DFT results

Task: estimate the r²SCAN+rVV10 result for CsGeBr₃ (P2₁2₁2₁).
Answer: net spin moment 0.00 μB/atom

Task: estimate the r²SCAN+U+rVV10 fit to orders result for NiZnO₂ (P4/mmm).
Answer: spin-wave bandwidth (total-energy mapping method) 117 meV, Weiss temperature θ from a fit to spin-configuration energies -464 K and magnon velocity from energy mapping 41.8 km/s

Q: What does r²SCAN give for W2NiBeSi2 (Cmcm)?
A: The heat of formation is -0.34 eV/atom.

Task: estimate the GGA-PBE result for perovskite InCoO₃ (Pnma).
Answer: bulk modulus K 195 GPa

Task: estimate the r²SCAN+U result for NiOsO3(OH) (Cc).
Answer: maximal altermagnetic spin-splitting energy 0.60 eV, average AM spin splitting 0.109 eV and energy of the lowest non-altermagnetic order relative to the lowest altermagnetic order 13.2 meV per magnetic atom

Task: estimate the r²SCAN result for Ti₆CaO₁₃ (P1̄).
Answer: atomic volume 11.4 Å3/atom

Task: estimate the r²SCAN result for LiSr₅Si₂Bi (Imm2).
Answer: net spin moment 0.00 μB/atom

Q: What does r²SCAN+U+rVV10 give for Cr₂Cs₂Cl₅F (C2)?
A: The heat of formation is -1.97 eV/atom.

Task: estimate the r²SCAN+U result for Fe₂SiO₆ (P4₂/mnm).
Answer: maximum on-site magnetic moment 3.42 μ_B, saturation magnetisation μ_0M_s 0.00 T and energy change from FM to the most stable non-FM ordering -27 meV per magnetic atom

Task: estimate the PBEsol+DMFT at 600 K result for FeNbV2O8 (P2/m) (double counting: following, kelvin: 600).
Answer: magnetic-ion share of the DOS at whichever edge of that gap has the smaller share 63 %

Q: What does HSE give for LuAgSe2 (P-3m1)?
A: The calculated bandgap energy is 1.97 eV.

Task: estimate the GGA-PBE result for GaOs₅Hf₄ (R3̄m).
Answer: heat of formation -0.51 eV/atom

Q: What does r²SCAN+U give for CrRbCl₂ (P4/mmm)?
A: The mass density is 2.59 g/cm3 and the energy relative to competing phases is 301 meV per atom.

Task: estimate the HSE result for Mg4FeH6 (Cmmm).
Answer: calculated smallest direct gap 1.58 eV

Task: estimate the r²SCAN+rVV10 result for Ba7O4I6 (Cm).
Answer: mass density 5.02 g/cm3 and crystal binding energy relative to isolated atoms 4.55 eV/atom

Task: estimate the r²SCAN with independent particles and HSE06's gap, at 589 nm result for AlLiSeBr₂ (C222₁) (gap: HSE06, wavelength: 589, thickness: 500).
Answer: n at 589 nm (for ħω < direct E_g) 1.91 and birefringence at 589 nm (if below the direct band gap) 0.007

Task: estimate the r²SCAN+rVV10 result for AlZn₃Pt (P2₁3).
Answer: net spin moment 0.00 μB/atom

Task: estimate the r²SCAN result for Mo₃Nb₂K₄O₁₆ (Fmm2).
Answer: atomic volume 13.0 Å3/atom

Q: What does PBE0 give for ReV₃Lu₄O₁₄ (R3̄m)?
A: The calculated bandgap energy is 1.94 eV.

Task: estimate the GGA-PBE result for Dy₃O₄Br (Cmcm) (remark: 4f levels left out).
Answer: calculated smallest direct gap 4.12 eV

As measured, ZrCl3 (C2/m) has a volume of 40.84 Å³/atom (diffraction).
Q: What does r²SCAN+D4 give for ZrCl₃ (Pnma)?
A: The atomic volume is 23.6 Å3/atom.

Task: estimate the HSE result for SnSi3S8 (P1).
Answer: calculated smallest direct gap 3.74 eV

Q: What does r²SCAN+rVV10 give for ZnBe₂K₃As₃ (P6̄2m)?
A: The heat of formation is -0.55 eV/atom.

Task: estimate the r²SCAN+U result for CrFeLa₂SrO₇ (P4₂nm).
Answer: atomic volume 13.0 Å3/atom